Calculated properties

Calculations on intermetallic ScRhNiLi (F-43m) (using the ScRhNiZn cell parameters) with DFT-PBEsol yield a magnetic moment of 0.00 μB/atom.

With r2SCAN+rVV10, we obtain for MnNiTe4 (manganese nickel telluride) (P2/m) a magnetic moment of 0.56 μB/atom.

When unstrained FeV (Pm-3m) is measured, the saturation moment per atom is 0.41 μB (saturation magnetisation). With hybrid DFT (HSE06), we obtain for B2 FeV (-3% (001) biaxial strain) (remark: doubtful) a magnetic moment of 0.37 μB/atom.

With TM, we obtain for Co2GaGe (cobalt gallium germanide) (Fm-3m) (+3% (001) biaxial strain) a magnetic moment of 0.33 μB/atom.

With hybrid DFT (HSE06), we obtain for stannite Ag2CoSnS4 (-0.8% (100) biaxial strain) a magnetic moment of 0.00 μB/atom.

With PBEsol+U, we obtain for BiFeB2O6 (R-3) (using the YFeB2O6 cell parameters) a magnetic moment of 0.50 μB/atom.

Calculations on CoNi5 (P-62m) with DFT-PBEsol yield a magnetic moment of 0.83 μB/atom.

With DFT (LDA), we obtain for Cs3CuF6 (cesium copper fluoride) (P-1) (under 4 GPa pressure) a magnetic moment of 0.20 μB/atom.

Calculations on Cu2InO4 (copper indium oxide) (I4_1/a) with DFT-PBEsol yield a magnetic moment of 0.05 μB/atom.

Calculations on Ag2CdVTe4 (I-42m) with HSE03 yield a magnetic moment of 0.14 μB/atom.

With PBEsol+SOC, we obtain for ordered MnFe2Al1.5In1.5 (I4/mmm) a magnetic moment of 0.98 μB/atom.

With hybrid DFT (HSE06), we obtain for KErTe2 (potassium erbium telluride) (R-3m) a magnetic moment of 0.75 μB/atom.

With optB86b-vdW, we obtain for LaCoNiAs2 (I-4m2) (-3% uniaxial strain along [001]) a magnetic moment of 0.09 μB/atom.

Calculations on InMnVF6 (indium manganese vanadium fluoride) (P312) with rMGGAC yield a magnetic moment of 0.78 μB/atom.

With PBEsol+U, we obtain for Cs2PuBrCl5 (Cm) a magnetic moment of 0.44 μB/atom.

With DFT (LDA), we obtain for Fe3Mo3Ge2 (iron molybdenum germanide) (R32) a magnetic moment of 0.38 μB/atom.